Calculated properties

Task: estimate the r²SCAN result for Ge1 In2 Mg1 N4 (Pmn2$_{1}$).
Answer: calculated band gap 1.45 eV

Q: What does HSE06 give for Sr3WO6 (P21/c)?
A: The calculated band gap is 4.55 eV.

Q: What does HSE06 give for keutschite (AgCu$_{2}$AsS$_{4}$)?
A: The calculated band gap is 1.20 eV.

In the lab, LaGaO3 (Pnma) shows a band gap of 4.4 eV.
Task: estimate the HSE06 result for rhombohedral perovskite LaGaO$_{3}$.
Answer: calculated band gap 5.59 eV